Simulation summary

V (vanadium) (Im-3m), substitutional arsenic impurity, 1/32 substitution by DFT (r2SCAN) -> lattice constant a 2.986 Å, mean distance from the doped site to its 8 nearest neighbours 2.640 Å, change in volume per atom 0.054 %
TiNb5Mo6 (Immm), (001) surface, 20.3 Å film by PET-MAD-S 1.6 (machine-learned potential) -> surface energy 2.6 J/m²
YbZn₁₁ (I4₁/amd), gold replacing zinc (site 1 of 3), 1/22 substitution by hybrid DFT (HSE06) (remark: doubtful) -> density of states within about 0.4 eV of the Fermi level 0.172 states/eV per atom
Ta₃W₂Mo (P2/m) by DFT (PBEsol) -> lowest optical phonon at the zone centre (negative if imaginary) 99.84 cm⁻¹
Pd₄AgSn (100) (C2/m), film 16.8 angstroms in thickness by DFT (r2SCAN) -> work function 4.5 eV
ZrAu2Ga (Fm-3m), (110) surface, 4.6 Å film by PET-MAD-S 1.6 (machine-learned potential) -> surface energy 1.1 J/m²
Zr2TiGeO8 (C222), neutral Zr vacancy, 48-atom cell by DD-r2SCANH -> calculated gap between filled and empty levels 2.269 eV, net spin moment of the cell 4 μB, largest spin moment on one atom 0.730 μB
PbVO₃Cl (Pnma) by hybrid DFT (HSE06) -> calculated smallest direct gap 3.551 eV [lab value: band gap = 2.25 eV (powder, diffuse reflectance)]
MgCd₄S₂Te₃ (11-20) (R3m), film 6.6 angstroms in thickness by DFT (r2SCAN) -> ionization potential 5.8 eV
Mg₄PdAu₂ (R-3m) by PET-OMAD-S (machine-learned potential) -> shear modulus (Hill average) 31.70 GPa, Young's modulus (Hill average) 83.02 GPa, elastic constant C11 119.6 GPa, elastic constant C12 59.46 GPa, elastic constant C13 46.68 GPa, elastic constant C33 110.8 GPa
Ru3PtAl4 (Pmmm), Si substituting for Al (next to 6 Al and 8 Ru), 1 in 16 by DFT (r2SCAN) -> density of states within about 0.4 eV of the Fermi level 0.438 states/eV per atom
ordered Hf₀.₅Zr₀.₅B₂ (11-20) (P6/mmm), film 6.3 angstroms in thickness by BEEF-vdW (remark: doubtful: it includes the strain energy of another functional's geometry) -> surface energy 3.7 J/m²
InGa₃Al₂N₆ (P3m1), mercury replacing gallium (site 1 of 3), 1/12 substitution by DFT-LDA (remark: doubtful: it includes the strain energy of another functional's geometry) -> substitution energy 4.7 eV
Sr₂Al₇Si (P-4m2), neutral aluminum vacancy (site 4 of 5), 40-atom host supercell by DFT (r2SCAN) -> mean outward shift of the defect site's first shell of neighbours -0.318 Å, largest shift of a host atom 0.626 Å
palmierite-type strontium orthovanadate, tin replacing vanadium, dopant: Sn, 12.5% by sX-LDA -> net spin moment of the cell 1 μB
MnGe₄Se₅, thin (100)-oriented layer, ~9 Å thick by DFT (PBEsol) -> lattice constant a 5.516 Å, lattice constant b 8.715 Å, mean distance to the nearest neighbour 2.580 Å, height between the outermost atoms 7.786 Å